First-principles data

Task: estimate the GGA-PBE result for Ca2AuAs [Fm-3m].
Answer: total magnetic moment per atom 0.00 μ_B/atom

Q: What does HSE give for Ti5K2O8N2 [#8]?
A: The calculated VBM–CBM gap is 3.32 eV.

Q: What does HSE give for Rb2Ag2SnTe4 [P2/c]?
A: The calculated smallest valence-to-conduction band separation at the same k-point is 1.42 eV.

Task: estimate the HSE result for AgBr [P3m1].
Answer: V/N 30.3 A^3/atom
When AgBr (Fm-3m) is measured, the volume is 24.04 Å³/atom (diffraction).